1. orthorhombic TaNbPt intermetallic (Fmmm, No. 69): SevenNet-l3i5 (machine-learned potential) (remark: doubtful: it relaxed to a cell whose proportions differ from the given one's by over 8%; without LO-TO splitting) maximum zone-center phonon frequency (no LO-TO splitting) 234 cm^-1
2. monoclinic HgZn3Mg6S2Te8 (Cm, No. 8), (100)-plane biaxial strain: +1%: DFT-PBEsol energy relative to the unstrained structure 1.320 meV atom⁻¹, average in-plane stress (σxx + σyy)/2 (tensile > 0) 0.705 GPa
3. cubic ZrFeCo4 intermetallic (F-43m, No. 216), (001)-plane biaxial strain: -2.4%: DFT-PBEsol mean atomic volume 11.9 Å³ per atom
4. trigonal Ag2CuAu3 intermetallic (P3m1, No. 156), in the Ag2CuIn3 lattice: DFT-r2SCAN density of electronic states g(E) within roughly 0.2 eV on either side of the Fermi level 0.303 states/eV per atom
5. tetragonal Rh3Ni3Cu2Al8 intermetallic (P4/mmm, No. 123): DFT-PBEsol density of electronic states g(E) within roughly 0.4 eV on either side of the Fermi level 0.381 states/eV per atom, Voigt–Reuss–Hill shear modulus 79.15 GPa, E_Hill 206.4 GPa, c11 305.3 GPa, c12 73.21 GPa, c13 148.8 GPa
6. A7 P: PBEsol+D3(BJ) density of electronic states g(E) within roughly 0.2 eV on either side of the Fermi level 0.244 states/eV per atom, average electron speed at the Fermi level 9.685 10⁵ m/s
7. red lead (Pb3O4), under uniaxial strain of -2.4% in the [110] direction: GW (G₀W₀@r²SCAN) computed smallest direct gap 2.277 eV
8. rhombohedral In3Se4 (indium selenide) (R-3m, No. 166): BEEF-vdW mean atomic volume 27.8 Å³ per atom
9. 3R-TaS2, (0001)-plane biaxial strain: +1%: DFT (LDA) mean atomic volume 18.4 Å³ per atom; vs experiment: unstrained TaS2 (Fmm2): volume = 35.06 Å³/atom (diffraction)
10. trigonal Li2MgNi3H9 (lithium magnesium nickel hydride) (P-3m1, No. 164), (0001)-plane biaxial strain: +3%: TM density of electronic states g(E) within roughly 0.4 eV on either side of the Fermi level 0.147 states/eV per atom
11. moganite (SiO2) (C2/c, No. 15), under uniaxial strain of +3% in the [100] direction: MGGAC (remark: doubtful) direction-averaged hole mass mh (harmonic mean) 3.901 m₀
12. monoclinic AgCu intermetallic (P2_1/m, No. 11): MACE-MPA-0 (machine-learned potential) Voigt–Reuss–Hill shear modulus 30.22 GPa, E_Hill 82.30 GPa, VRH Poisson's ratio 0.362, polycrystalline longitudinal elastic wave velocity vl 3.849 km/s, transverse elastic wave velocity in the polycrystal 1.792 km/s, Debye temperature from elastic wave velocities 242.9 K
13. CaMn2As2 (P4/nmm): PBEsol+SOC (remark: not the ground state; doubtful) density of electronic states g(E) within roughly 0.2 eV on either side of the Fermi level 0.923 states/eV per atom
14. tetragonal BaZnGa2In intermetallic (I-4m2, No. 119): BLYP (remark: doubtful: it includes the strain energy of another functional's geometry) formation energy from the elements -0.37 eV/atom
15. trigonal CsHgGaF6 (cesium mercury gallium fluoride) (P312, No. 149): DFT-r2SCAN (remark: doubtful: two programs disagree under PBEsol) direction-averaged hole mass mh (harmonic mean) 8.918 m₀
16. hexagonal PtCu6In intermetallic (P-6m2, No. 187), at 5 GPa: BEEF-vdW mean atomic volume 13.4 Å³ per atom
17. rhombohedral GaIn3TeSe3 (R3m, No. 160), under uniaxial strain of -0.8% in the [11-20] direction: HSE06+D3 mean atomic volume 30.1 Å³ per atom
18. Pb2SnZnS4 (Pm), at 2 GPa: DFT-HSE06 computed smallest direct gap 2.116 eV, direction-averaged hole mass mh (harmonic mean) 0.486 m₀
19. hexagonal Y2SnC (yttrium tin carbide) (P6_3/mmc, No. 194), under uniaxial strain of -2.4% in the [11-20] direction: DFT-PBEsol density of electronic states g(E) within roughly 0.2 eV on either side of the Fermi level 0.403 states/eV per atom, energy relative to the unstrained structure 5.835 meV atom⁻¹, uniaxial stress (+ tensile, − compressive) -3.482 GPa
20. monoclinic Cu2Si2PBi3 (C2, No. 5): DFT-PBEsol mean atomic volume 24.7 Å³ per atom
21. tetragonal NbMo5Ir2 intermetallic (P-4m2, No. 115): MS2 density of electronic states g(E) within roughly 0.2 eV on either side of the Fermi level 1.113 states/eV per atom
22. AsTe2 (R-3m): HSE06+D3(BJ) formation energy from the elements 0.09 eV/atom
23. tetragonal Ca2MgAg4Cd3 intermetallic (P-4m2, No. 115): DFT-PBEsol bulk modulus B0 57 GPa
24. Na2O (I41/amd): RPA@r²SCAN formation energy from the elements -1.18 eV/atom; vs experiment: Na2O (Fm-3m): formation enthalpy = -431 kJ/mol, or -1.49 eV/atom (298 K)